Formula  Space group  System  Theory  Remark  Result  experimental value
cadmium mercury selenide (Cd2HgSe3)  Cc  (001) in-plane biaxial strain of +1.5%  PBEsol  -  strain energy per atom 3.159 meV per atom; average in-plane stress (σ_xx + σ_yy)/2 (tensile > 0) 1.217 GPa  -
Mg-Ti-Ni compound MgTiNi2  Fm-3m  in the MgZrNi2 lattice  HSE06  -  magnetic moment 0.50 Bohr magnetons per atom  -
TiZr5  C2/m  -  PBEsol  -  lowest optical-branch frequency at the BZ center (negative for an imaginary mode) -42.71 cm-1  -
MgAl2Se4  I-42m  -  r2SCAN  -  conduction-band effective mass 0.22 m_e  -
HgCu2SiSe4  I-42m  -  HSE06  -  E_form -0.42 eV atom⁻¹  -
Al2ZnSe2S2  P2  -  r2SCAN+D3(BJ)  doubtful: it includes the strain energy of another functional's geometry  ZnAl2Se4–ZnAl2S4 mixing energy (P-42m endmembers as reference) 5.923 meV per atom  -
IrRbAgKH6  F-43m  -  r2SCAN+SOC  -  calculated band gap 2.52 eV  -
BiGa2Rh4Ta4Sb  I-4  -  PBEsol  -  elastic constant C13 141.9 GPa; elastic constant C33 256.0 GPa; elastic constant C44 78.28 GPa; ν_VRH 0.329; polycrystalline longitudinal sound velocity 4.772 km/s; transverse acoustic velocity v_T in polycrystalline form 2.407 km/s  -
Ti4C2GeCd  P-6m2  -  WC  doubtful: it includes the strain energy of another functional's geometry  E_form -0.77 eV atom⁻¹  -
ordered Sn0.5Ge2.5C  R3m  (0001) in-plane biaxial strain of -0.75%  PET-OMAD-S (machine-learned potential)  without LO-TO splitting  highest-frequency Γ mode without LO–TO splitting 803 cm-1  -
TiO2(B)  C2/m  uniaxially strained by +1.5% along [001], zero transverse strain  PBEsol  -  strain energy per atom 2.410 meV per atom; uniaxial stress (tension positive) 4.238 GPa  -
Hf2ZrS5Se  Cm  -  optB88-vdW  -  direction-averaged hole mass m_h (harmonic mean) 0.720 m_e  -
SrGeP2  I-42d  -  r2SCAN  -  direction-averaged hole mass m_h (harmonic mean) 0.356 m_e  -
cesium sodium aluminum chloride (Cs2NaAlCl6)  Fm-3m  -  r2SCAN  -  low-frequency dielectric constant 6.7  -
AuB  I4/mmm  on the lattice of PtB  HSE06  -  D(E) averaged from about 0.2 eV below to about 0.2 eV above E_F 0.316 states/eV per atom; Fermi velocity averaged over the Fermi surface 8.887 10⁵ m/s  -
ZnV2O6  Amm2  at 4 GPa  LDA  -  calculated smallest direct gap 1.384 eV  ZnV2O6 (C2/m) at ambient pressure: smallest direct gap = 2.6 eV (powder, diffuse reflectance)
Nb-Rh-Co compound NbRhCo4  F-43m  -  TM  -  magnetic moment 1.04 Bohr magnetons per atom  -
lanthanum bismuth sulfide (La6BiS12)  R-3  -  HSE06  -  E_form -1.85 eV atom⁻¹  -
ordered Si0.5Ge0.5  Imm2  (001) in-plane biaxial strain of -1.6%  PET-OMat-S (machine-learned potential)  without LO-TO splitting  highest-frequency Γ mode without LO–TO splitting 454 cm-1  Si0.5Ge0.5 (diamond-type random alloy, Fd-3m): highest zone-centre phonon = 490 cm⁻¹ (film, 300 K, Raman scattering)
Sc2HfIr2  P-3m1  -  LDA  -  D(E) averaged from about 0.2 eV below to about 0.2 eV above E_F 0.588 states/eV per atom  -
sodium indium tin fluoride (NaInSnF6)  P312  (0001) in-plane biaxial strain of -0.5%  SevenNet-0 (machine-learned potential)  -  strain energy per atom 0.134 meV per atom; average in-plane stress (σ_xx + σ_yy)/2 (tensile > 0) -0.233 GPa  -
Ti3S5Se  Cm  -  HSE06+D3(BJ)  -  V/N 18.3 A^3/atom  -
Cu3O  P-31m  at 3 GPa  r2SCAN-L  -  V/N 10.7 A^3/atom  -
Nb-Rh-Ga compound Nb6RhGa  Pm-3  -  HSE03  -  D(E) averaged from about 0.2 eV below to about 0.2 eV above E_F 0.961 states/eV per atom  -
ordered SnS0.25Se0.75  Pmmm  -  PET-MAD-S 1.6 (machine-learned potential)  without LO-TO splitting  highest-frequency Γ mode without LO–TO splitting 165 cm-1  -
Ga4Al2N4SbP  Cm  +3% biaxial strain in the (100) plane, other dimensions held  PBEsol  -  lowest optical-branch frequency at the BZ center (negative for an imaginary mode) 89.94 cm-1  -
NaKAsH  P3m1  -  PBEsol  -  E_form -0.33 eV atom⁻¹  -
LuFClI  R3m  -  SevenNet-l3i5+D3(BJ) (machine-learned potential)  -  E_form -2.70 eV atom⁻¹  -
magnesium cadmium mercury selenide (Mg2CdHgSe4)  I-42m  -  MS-PBEl  -  conduction-band effective mass 0.14 m_e  -
magnesium calcium oxide (MgCa4O5)  I4/m  -  SevenNet-l3i5 (machine-learned potential)  -  elastic constant C44 72.79 GPa; ν_VRH 0.226; polycrystalline longitudinal sound velocity 7.816 km/s; transverse acoustic velocity v_T in polycrystalline form 4.648 km/s; Θ_D (elastic) 646.3 K  -
zirconium tungsten cobalt silicide (ZrWCoSi2)  I-4m2  -  r2SCAN  -  V/N 15.2 A^3/atom  -
Al2SiTe  I-42d  -  PET-OMat-S (machine-learned potential)  -  G_VRH 28.09 GPa; Young's modulus (Voigt–Reuss–Hill average) 71.71 GPa; elastic constant C11 78.74 GPa; elastic constant C12 39.81 GPa; elastic constant C13 40.38 GPa; elastic constant C33 82.53 GPa  -